DFT results

According to DFT (LDA), orthorhombic Ti₂VMoN₂ in Imm2, #44 has a density of states within about 0.2 eV of the Fermi level of 0.728 states/eV per atom.

At the DFT-PBE level, monoclinic Ni₃Al₄ in C2/m, #12 shows a density of states within about 0.2 eV of the Fermi level of 0.506 states/eV per atom.

At the DFT-PBEsol level, Cs2NaInCl6 in Fm-3m (-1.6% biaxial strain in the (001) plane) shows a static dielectric constant of 8.1.

At the DFT-PBE level, tetragonal Ta₅Ti₂Ru₇ in P4/mmm, #123 (+1.5% biaxial strain in the (001) plane) shows a calculated band gap of 0.00 eV.

At the DFT (LDA) level, tetragonal PrBiTe₂Cl₂ in P4mm, #99 shows a magnetic moment of 0.33 μB/atom.

According to DFT (r2SCAN), hexagonal AlWCo₆ in P6̄m2, #187 has a density of states within about 0.2 eV of the Fermi level of 0.692 states/eV per atom, a spin polarisation near the Fermi level of -47.66 % and a largest spin moment on one atom of 1.312 μB.

According to r2SCAN+rVV10, trigonal VSn₂S₅Se in P3m1, #156 (-2.4% uniaxial strain along [1-100]) has a density of states within about 0.2 eV of the Fermi level of 0.176 states/eV per atom, a spin polarisation near the Fermi level of 79.02 % and a largest spin moment on one atom of 1.380 μB.

According to GW (G0W0 from PBEsol), cubic ZrO₂ in Fm3̄m, #225 has a calculated smallest direct gap of 5.108 eV. Experimentally, ZrO2 (monoclinic, P21/c) has a smallest direct gap of 5.3 eV (electron energy loss spectroscopy).

At the AM05 level, NiAs-type NiSb shows a density of states within about 0.2 eV of the Fermi level of 0.534 states/eV per atom and a mean Fermi velocity of 5.906 10⁵ m/s.

At the PBE+D3(BJ) level, rhombohedral ScSb₃Se₄Te₂ in R3m, #160 (-1% uniaxial strain along [0001]) shows a volume of 27.0 Å³/atom.

According to PW91, cubic Be₄PdZn in F4̄3m, #216 has a calculated band gap of 0.00 eV.

At the DFT-PBE level, cubic SrMg in Pm3̄m, #221 (at 1 GPa) shows a volume of 35.0 Å³/atom.

At the DFT-PBE level, tetragonal LiCuH₂ in P4/mmm, #123 shows a density of 4.096 g/cm³, a mean distance to the nearest neighbour of 1.914 Å, a lattice constant a of 2.707 Å, a lattice constant c of 4.012 Å and a mean distance from the H site to its 6 nearest neighbours of 1.945 Å.

According to DFT-PBEsol, orthorhombic VWSi₄ in Cmmm, #65 (-0.5% uniaxial strain along [100]) has a density of states within about 0.2 eV of the Fermi level of 0.325 states/eV per atom, an energy relative to the unstrained cell of 0.472 meV/atom and a uniaxial stress, positive in tension of -2.230 GPa.

According to MACE-MPA-0 (machine-learned potential), orthorhombic BaSrHfTiO₆ in Pmm2, #25 has a volume of 13.8 Å³/atom.

At the PET-OMat-S (machine-learned potential) level, monoclinic ordered IrGe₀.₂₅Si₀.₇₅ in Pm, #6 shows a volume of 14.9 Å³/atom.

At the DFT (r2SCAN) level, orthorhombic VNbO₄ in Cmmm, #65 (spins ferromagnetic) shows a magnetic moment of 0.32 μB/atom.

At the GW (G0W0 from PBEsol) level, rhombohedral ScGaO₃ in R32, #155 shows a calculated smallest direct gap of 5.407 eV.

At the DFT-PBEsol level, monoclinic YNbO₄ in P2/c, #13 (+2% biaxial strain in the (010) plane, other dimensions held) (remark: without LO-TO splitting) shows a highest zone-center phonon of 770 cm-1. Experimentally, unstrained YNbO4 (M fergusonite (monoclinic), C2/c) has a highest zone-centre phonon of 832 cm⁻¹ (Raman-active modes only, Raman spectroscopy).

At the PW91 level, rutile VO2 in P42/mnm shows a density of states within about 0.2 eV of the Fermi level of 0.496 states/eV per atom, a spin polarisation near the Fermi level of 87.85 % and a largest spin moment on one atom of 0.987 μB.

According to r2SCAN+D3(BJ)-ATM, Hf3Mo3C2N4 in P-3m1 has a volume of 11.3 Å³/atom.

At the DFT-PBE level, Zn2SSe in P3m1 shows a volume of 21.8 Å³/atom.

At the hybrid DFT (HSE06) level, rhombohedral ordered AlP₀.₅As₀.₅ in R3m, #160 shows a calculated smallest direct gap of 2.921 eV.

At the MACE-MPA-0 (machine-learned potential) level, rhombohedral BaAu₄As₂ in R3̄m, #166 shows a formation energy of -0.30 eV/atom.

At the DFT-PBE level, monoclinic HfZr₂N₃ in P2₁/m, #11 shows a volume of 12.0 Å³/atom.

According to DFT-PBEsol, monoclinic SnSi₃C₂Ge₂ in Cm, #8 has a lattice constant a of 11.24 Å, a lattice constant b of 3.148 Å, a lattice constant c of 7.263 Å, a density of 4.859 g/cm³, a mean distance to the nearest neighbour of 2.074 Å and a β of the conventional cell of 98.18 °.

According to DFT-PBE, rhombohedral Ru₂Nb₃N₅ in R3̄m, #166 (at 3 GPa) has a density of states within about 0.2 eV of the Fermi level of 0.341 states/eV per atom.

At the EAM (force field) level, orthorhombic Fe₃Pt₄Ni₅ in Amm2, #38 (+4.5% biaxial strain in the (010) plane) shows an energy relative to the unstrained cell of 40.55 meV/atom and a mean in-plane stress, positive in tension of 11.74 GPa.

According to rev-vdW-DF2, trigonal SnPt₂S₆ in P3̄1m, #162 has a bulk modulus of 40 GPa.

According to DFT (LDA), trigonal TaW₂Mo₂C₅ in P3m1, #156 (P3m1 order with 7% unlike pairs) (remark: doubtful: it includes the strain energy of another functional's geometry) has an energy relative to the P3m1 order with 20% unlike pairs of -0.272 meV/atom.

According to DFT-PBE, orthorhombic Sr₄ZrTi₃O₁₂ in Pmmm, #47 has a calculated band gap of 2.03 eV.

At the PET-OMAD-S (machine-learned potential) level, Ti in Im-3m (remark: doubtful: the cell is unstable against strain in DFT) shows an elastic constant C11 of 59.34 GPa, an elastic constant C12 of 110.3 GPa and an elastic constant C44 of 15.59 GPa.